## rock-salt GeSe
r2SCAN+rVV10 results
volume: 21.8 Å^3/atom
experiment: GeSe (Pnma): volume = 22.57 Å³/atom (diffraction)

## Sc2TaNbO8 (No. 3)
GGA-PBEsol results
enthalpy of formation: -3.21 eV/atom